Calculated properties

AuCdAlTe3 [Cm]; PBEsol; bulk modulus K 50 GPa
hexagonal FeCo4Mn [No. 191]; HSE06; magnetization M 2.49 Bohr magnetons per atom
tetragonal LaMnNP [No. 129], +1.5% isotropic strain within the (001) plane; HSE06; magnetization M 0.47 Bohr magnetons per atom
monoclinic CrGeF4 [No. 15]; HSE06 (remark: not the ground state); magnetization M 0.67 Bohr magnetons per atom
cubic TaCo2 [No. 227]; r2SCAN; magnetization M 1.01 Bohr magnetons per atom
cubic Pd7Ge [No. 225]; r2SCAN; computed bandgap 0.00 eV
tetragonal Nb2Si3C5 [No. 119]; HSE06; density of states N(E) averaged over approximately EF ± 0.2 eV 0.162 states/eV per atom
orthorhombic MnAlGe [No. 59], up-down-up-down spin configuration; HISS; magnetization M 0.00 Bohr magnetons per atom [expt.: MnAlGe (Cu2Sb type, P4/nmm): saturation moment per atom 0.567 μB (spontaneous moment)]
rhombohedral CaCrBr6 [No. 148]; PBEsol; volume per atom 27.2 Å³/atom
V2Sn3S2Se8 [P3m1]; rev-vdW-DF2; computed bandgap 0.00 eV
rhombohedral AgAl4 [No. 166], ε_[1-100] = -3.6%, uniaxial; PBEsol; density of states N(E) averaged over approximately EF ± 0.2 eV 0.319 states/eV per atom; strain energy 5.949 meV atom⁻¹; longitudinal stress in uniaxial tension (+) or compression (−) -3.811 GPa
C11b MoGe2, ε_[110] = +1.6%, uniaxial; r2SCAN; volume per atom 15.2 Å³/atom [expt.: unstrained MoGe2 (Pnma): volume 15.65 Å³/atom (diffraction)]
rhombohedral TiSn2S3Se3 [No. 146]; r²SCAN+D3(BJ); volume per atom 23.7 Å³/atom
trigonal Ga2B2As3Sb [No. 156]; HSE06; E_f 0.12 eV atom⁻¹
NaCl-type RbH; PBEsol+D3(BJ); Poisson's ratio (Voigt–Reuss–Hill average) 0.213; isotropic aggregate VP 3.064 km/s; speed of sound (shear waves, polycrystal) 1.849 km/s; elastic-constant Debye temperature TD 210.3 K
Au2CuSn [Fm-3m]; WC; density of states N(E) averaged over approximately EF ± 0.2 eV 0.258 states/eV per atom; average Fermi velocity 9.465 10⁵ m/s